DFT results

Task: estimate the r2SCAN+rVV10 result for Tl4I3Br (space group Im-3m).
Answer: E_form -0.76 eV/atom

Q: What does r2SCAN+U give for NiMn2GeO6 (space group No. 146)?
A: The density is 5.74 g cm⁻³.

Q: What does PBE give for YCu2 (space group P6/mmm)?
A: The E_form is -0.26 eV/atom.

Q: What does r2SCAN+U give for CoAs2O6 (space group P-31m)?
A: The density is 5.66 g cm⁻³ and the signed distance to the hull of all other phases (positive above) is -62 meV/atom.

Q: What does r2SCAN+rVV10 give for BiBO3 (bismuth orthoborate) (space group No. 40)?
A: The net spin moment is 0.00 μB/atom.

Q: What does HSE06+D3 give for Cu2GaI5 (space group C2)?
A: The E_form is -0.39 eV/atom.

Q: What does r2SCAN+rVV10 give for Rb2AuScCl6 (rubidium gold scandium chloride) (space group No. 225)?
A: The density is 3.80 g cm⁻³, the signed distance to the hull of all other phases (positive above) is 111 meV/atom and the crystal binding energy relative to isolated atoms is 3.71 eV/atom.

Q: What does r²SCAN give for Tb3ScS6 (terbium scandium sulfide) (space group No. 5)?
A: The cell volume per atom is 25.0 A^3/atom.

Q: What does diffusion Monte Carlo on cohesion (with LDA's fixed nodes, against r2SCAN) give for anti-Ruddlesden–Popper Ca4As2O (space group No. 139)?
A: The DMC correction to the cohesive energy is -0.19 eV/atom.

Q: What does r2SCAN+U give for PrFeO3 (praseodymium iron oxide) (space group No. 62) (remark: 4f moments left out)?
A: The net spin moment is 0.00 μB/atom.

Task: estimate the r²SCAN result for La2TiTaN5 (space group P4mm).
Answer: density 7.52 g cm⁻³, signed distance to the hull of all other phases (positive above) 20 meV/atom, crystal binding energy relative to isolated atoms 6.55 eV/atom and DOS at the Fermi level 0.06 per eV per atom

Q: What does r²SCAN give for Lu4Ta2O11 (lutetium tantalum oxide) (space group No. 8)?
A: The cell volume per atom is 12.0 A^3/atom.

Q: What does HSE06 give for K2TiS3 (potassium titanium sulfide) (space group No. 63)?
A: The computed direct gap Eg^dir is 2.10 eV.

Task: estimate the PBE result for SrRu6AlAs3 (strontium ruthenium aluminum arsenide) (space group No. 187).
Answer: density 8.95 g cm⁻³, crystal binding energy relative to isolated atoms 5.23 eV/atom and DOS at the Fermi level 1.02 per eV per atom

Task: estimate the r2SCAN+D4 result for As2Te2Se (space group No. 8).
Answer: density 4.71 g cm⁻³ and signed distance to the hull of all other phases (positive above) 62 meV/atom

Q: What does rev-vdW-DF2 give for TlSbO2 (space group No. 99)?
A: The computed band gap is 1.33 eV.

Task: estimate the r²SCAN result for the Cs-Pd-Pb compound CsPd3Pb5 (space group No. 191).
Answer: cell volume per atom 30.1 A^3/atom

Task: estimate the r²SCAN result for NbMnP (space group P-62m).
Answer: maximum local magnetic moment 2.73 Bohr magnetons, volume magnetization μ0M 0.23 T, Fermi-level spin polarization magnitude 18 % and energy advantage of parallel spin alignment over the best alternative arrangement -216.8 meV per magnetic atom
Experimentally, NbMnP (orthorhombic Pnma) has an ordered moment of 1.2 μB (for Mn, earlier magnetic structure determination).

Task: estimate the r2SCAN+D4 result for HgAuSI (space group No. 11).
Answer: cell volume per atom 29.9 A^3/atom

Task: estimate the HSE06 result for BaZnF4 (space group I41/a).
Answer: computed band gap 7.61 eV

Q: What does HSE06 give for 2H-LiNbSe2 (space group P63/mmc)?
A: The computed direct gap Eg^dir is 1.66 eV.

Q: What does HSE06 give for Ba3Ac2Sb2Se3 (space group No. 160)?
A: The computed band gap is 0.67 eV.

Q: What does r²SCAN give for BeSnGeO4 (space group Cm)?
A: The density is 4.77 g cm⁻³, the signed distance to the hull of all other phases (positive above) is 78 meV/atom and the crystal binding energy relative to isolated atoms is 5.16 eV/atom.

Task: estimate the r²SCAN result for the Zr-Bi compound Zr2Bi (space group No. 139).
Answer: density 9.08 g cm⁻³, signed distance to the hull of all other phases (positive above) -18 meV/atom, crystal binding energy relative to isolated atoms 4.97 eV/atom and DOS at the Fermi level 0.64 per eV per atom